monoclinic Na2Bi4O7 in #15 by hybrid DFT (HSE06) -> calculated minimum vertical gap between the valence and conduction bands 3.79 eV, calculated band gap including spin-orbit coupling 3.79 eV
monoclinic PbLa3O6 in #15 by hybrid DFT (HSE06) -> calculated minimum vertical gap between the valence and conduction bands 2.68 eV, calculated band gap including spin-orbit coupling 2.64 eV, crystallographic density Dx 6.69 g/cc, energy above the lowest-energy combination of other phases 64 meV/atom
Ca3MoO6 in P21/c by hybrid DFT (HSE06) -> calculated minimum vertical gap between the valence and conduction bands 4.00 eV
spinel MgSc2Te4 by hybrid DFT (HSE06) -> calculated minimum vertical gap between the valence and conduction bands 1.16 eV, calculated band gap including spin-orbit coupling 0.84 eV
triclinic Na3LiWO5 in #2 by hybrid DFT (HSE06) -> calculated minimum vertical gap between the valence and conduction bands 5.05 eV
tetragonal PbSbO2I in #107 by HSE06+D3 -> calculated minimum vertical gap between the valence and conduction bands 2.73 eV, calculated band gap including spin-orbit coupling 1.99 eV, crystallographic density Dx 8.00 g/cc, energy above the lowest-energy combination of other phases 70 meV/atom; vs expt.: PbSbO2I (alloy, I4/mmm): band gap 2.48 eV (UV/Vis diffuse reflectance)
orthorhombic Sc3O4Br in #63 by hybrid DFT (HSE06) -> calculated minimum vertical gap between the valence and conduction bands 5.75 eV
Ba2OTe in P4/nmm by HSE06+D3 -> calculated minimum vertical gap between the valence and conduction bands 2.53 eV, crystallographic density Dx 5.71 g/cc, energy above the lowest-energy combination of other phases -42 meV/atom; vs expt.: optical gap 2.93 eV (for light polarised perpendicular to c, at an unstated temperature, by optical absorption, on a thin flake of a single crystal)
tetragonal Na2Zn2O3 in #96 by hybrid DFT (HSE06) -> calculated minimum vertical gap between the valence and conduction bands 2.94 eV
cubic Sc3MoO6 in #206 by hybrid DFT (HSE06) -> calculated minimum vertical gap between the valence and conduction bands 3.08 eV, calculated band gap including spin-orbit coupling 3.06 eV, crystallographic density Dx 4.57 g/cc, energy above the lowest-energy combination of other phases 16 meV/atom
SrNb2O6 in Pnma by hybrid DFT (HSE06) -> calculated minimum vertical gap between the valence and conduction bands 4.48 eV, crystallographic density Dx 5.19 g/cc, energy above the lowest-energy combination of other phases -31 meV/atom; vs expt.: SrNb2O6 (P21/c): band gap 4.18 eV (powder, UV-vis diffuse reflectance absorption edge); SrNb2O6 (monoclinic, P21/c): density 5.11 g/cm³ (298 K)
rhombohedral lithium trichlorostannate in #161 by hybrid DFT (HSE06) -> calculated minimum vertical gap between the valence and conduction bands 4.74 eV
monoclinic HfV2O6 in #12 by r2SCAN+U -> calculated minimum vertical gap between the valence and conduction bands 1.46 eV
SrLaAlO4 in P212121 by hybrid DFT (HSE06) -> calculated minimum vertical gap between the valence and conduction bands 5.92 eV, calculated band gap including spin-orbit coupling 5.92 eV, crystallographic density Dx 5.26 g/cc, energy above the lowest-energy combination of other phases 25 meV/atom; vs expt.: SrLaAlO4 (tetragonal, I4/mmm): density 5.93 g/cm³
rhombohedral Gd6IrO12 in #148 by hybrid DFT (HSE06) -> calculated minimum vertical gap between the valence and conduction bands 2.10 eV, calculated band gap including spin-orbit coupling 1.88 eV
monoclinic Ge(TeO3)2 in #14 by hybrid DFT (HSE06) -> calculated minimum vertical gap between the valence and conduction bands 5.45 eV